First-principles data

BaRhCu2 in R3m
functional: r2SCAN
volume: 21.8 Å³/atom

Nb5Se2 in I4/mmm
functional: r2SCAN+rVV10
volume: 18.9 Å³/atom

Ba3Cr2O8 in R-3m
functional: r2SCAN
volume: 15.7 Å³/atom
lab value: volume = 15.74 Å³/atom (diffraction)

NiVO4 in Cmcm
functional: r2SCAN
volume: 11.0 Å³/atom

K3Lu(PO4)2 (potassium lutetium double phosphate) in P-3
functional: r2SCAN0
volume: 14.5 Å³/atom
lab value: volume = 14.68 Å³/atom (diffraction)

YSF (yttrium sulfofluoride) in P63/mmc
functional: r2SCAN+rVV10
volume: 19.6 Å³/atom
lab value: volume = 19.88 Å³/atom (diffraction)

ordered Ga0.5Al0.5Te in P-6m2
functional: r2SCAN
volume: 32.2 Å³/atom

Ca5Hg3 in I4/mcm
functional: r2SCAN
volume: 30.6 Å³/atom
lab value: volume = 30.81 Å³/atom (diffraction)

Y4SiSe3 in I4/mmm
functional: r2SCAN
volume: 24.3 Å³/atom

RbGa3 in I-4m2
functional: r2SCAN+rVV10
volume: 24.2 Å³/atom

Nb2S in C2/m
functional: r2SCAN
volume: 17.7 Å³/atom

Al2GeO5 in Pnnm
functional: r2SCAN
volume: 11.3 Å³/atom

MgFe2PdO6 in R3
functional: HSE06
volume: 10.2 Å³/atom

Pd5CdSb in P4/mmm
functional: r2SCAN
volume: 17.3 Å³/atom

Zn2Sn2Sb3P in C2
functional: r2SCAN+rVV10
volume: 28.6 Å³/atom

In2Sn3Sb2 in Pnnm
functional: r2SCAN+rVV10
volume: 27.8 Å³/atom

CuCo4Se8 in F-43m
functional: r2SCAN
volume: 18.5 Å³/atom

ZrSnO4 in Cmmm
functional: r2SCAN+rVV10
volume: 12.4 Å³/atom

Ho2Ni2Sn in P4/mbm
functional: r2SCAN
volume: 19.2 Å³/atom

CdAsP in Pna21
functional: HSE06
volume: 25.4 Å³/atom

NaLa(SO4)2 (sodium lanthanum double sulfate) in P-1
functional: r2SCAN+rVV10
volume: 12.3 Å³/atom
lab value: volume = 12.27 Å³/atom (diffraction)

NaBaP in P-62m
functional: HSE06
volume: 28.4 Å³/atom
lab value: volume = 28.37 Å³/atom (diffraction)

orthorhombic perovskite magnesium metagermanate
functional: HSE06
volume: 9.1 Å³/atom
lab value: MgGeO3 (C2/c): volume = 10.88 Å³/atom (293 K, diffraction)

TaNi4Al3 in R-3m
functional: r2SCAN
volume: 12.5 Å³/atom

HgWN2 in P63/mmc
functional: r2SCAN
volume: 13.0 Å³/atom

Ca3Pd2Zn9 in Immm
functional: r2SCAN
volume: 18.0 Å³/atom

In4GeS4 in Pa-3
functional: r2SCAN+rVV10
volume: 25.2 Å³/atom
lab value: volume = 24.75 Å³/atom (diffraction)

KLiTe in P4/nmm
functional: rev-vdW-DF2
volume: 29.5 Å³/atom
lab value: volume = 30.12 Å³/atom (diffraction)

Sc2TlP in R-3m
functional: r2SCAN+rVV10
volume: 21.7 Å³/atom

BiPdSe in P213
functional: PBEsol
volume: 22.1 Å³/atom

TiNb5C5 in C2/m
functional: r2SCAN
volume: 11.9 Å³/atom

Sc4PtTe in Pnma
functional: r2SCAN
volume: 21.9 Å³/atom